formula & symmetry & lab value & functional & bulk modulus B$_0$ [GPa] \\
\hline
sodium iodide & Fm$\bar{3}$m, cubic & bulk modulus = 15.1 GPa (piston volume) & LDA & 21 \\
stibnite diantimony trisulfide & - & bulk modulus = 26.9 GPa (pressure-volume equation of state) & r2SCAN, Reuss's bound, as under hydrostatic pressure & 18 \\
3C-carborundum & - & bulk modulus = 224 GPa (β (cubic)) & vdW-DF2 & 192 \\
dwornikite (NiSO$_4$·H$_2$O) & - & bulk modulus = 60 GPa (monoclinic kieserite type (alpha), high-pressure crystallography) & PBE, Reuss's bound, as under hydrostatic pressure & 56 \\
scheelite-type barium tungsten oxide & I4$_1$/a, tetragonal & bulk modulus = 57 GPa & PBE+U, under hydrostatic pressure & 55 \\
cubic rubidium tetrahydridoborate & F$\bar{4}$3m, cubic & RbBH4 (Fm-3m): bulk modulus = 14.5 GPa & BLYP & 10 \\
cubic SrTiO3 & Pm-3m & bulk modulus = 174.1 GPa (adiabatic) & vdW-DF-cx & 184 \\
Mg$_{10}$Si$_3$O$_{14}$(OH)$_4$ & Pnn2, orthorhombic & Mg10Si3O14(OH)4 (superhydrous phase B, Pnnm): bulk modulus = 132.2 GPa (300 K, Birch-Murnaghan fit, pressure derivative fixed at 5.8, in situ X-ray diffraction) & RPBE & 125 \\
rock salt barium monoselenide & Fm$\bar{3}$m, cubic & bulk modulus = 41.5 GPa & HSEsol & 41 \\
K2Ca(CO3)2 & R-3m & bulk modulus = 48.8 GPa (single crystal, 298 K, single-crystal synchrotron XRD in helium to 6 GPa) & vdW-DF3-opt2, Reuss's bound, as under hydrostatic pressure & 48 \\
C15 CaAl$_2$ & - & bulk modulus = 47 GPa & RPBE & 53 \\
pyrite-type ruthenia & - & bulk modulus = 399 GPa (cubic Pa-3) & r2SCANh & 298 \\
barium magnesium tetrafluoride & Cmc2$_1$, orthorhombic & bulk modulus = 60.65 GPa (orthorhombic, 293 K, adiabatic, Hill average of single-crystal constants, ultrasonic pulse) & B3LYP & 60 \\
hcp elemental erbium & - & bulk modulus = 44 GPa (293 K, adiabatic) & OFR2 & 47 \\
magnesium chromite & Cmcm, orthorhombic & bulk modulus = 185.4 GPa (with its pressure derivative fixed at 4, by x-ray diffraction under pressure) & revTPSS & 197 \\
YAP (yttrium monoaluminate) & - & bulk modulus = 192 GPa (GdFeO3-type perovskite, isothermal, from high-pressure compression) & PET-MAD, Reuss's bound at 300 K, on a structure that the potential relaxed and DFT didn't & 191 \\
perovskite calcium metastannate & - & bulk modulus = 163 GPa (high-pressure diffraction) & PET-MAD, Reuss's bound at 300 K, on a structure that the potential relaxed and DFT didn't & 153 \\
SmS & Fm-3m & bulk modulus = 47.6 GPa (X-ray) & PET-OMat, Reuss's bound at 300 K, on a structure that the potential relaxed and DFT didn't & 85 \\
CaWO4 & I41/a & bulk modulus = 77.28 GPa (tetragonal, 295 K, Hill average of measured adiabatic single-crystal elastic constants) & GGA-PBE & 72 \\
fluorite-type AuIn$_2$ & - & - & PET-OMAD, Reuss's bound at 300 K, on a structure that the potential relaxed and DFT didn't & 61 \\
cubic diindium trioxide & - & bulk modulus = 194 GPa (powder, XRD equation of state) & rVV10 & 144 \\
ammonium chloride & P$\bar{4}$3m, cubic & NH4Cl (solid, Pm-3m): bulk modulus = 19.1 GPa (single crystal, 298 K, from single-crystal elastic constants, cubic) & PBE0 & 23 \\
NbFeSb & F-43m & - & vdW-DF-cx & 181 \\
calcite-type magnesium carbonate & - & bulk modulus = 108 GPa (calcite-type rhombohedral, 300 K, powder XRD in diamond-anvil cell) & MS2, Reuss's bound, as under hydrostatic pressure & 112 \\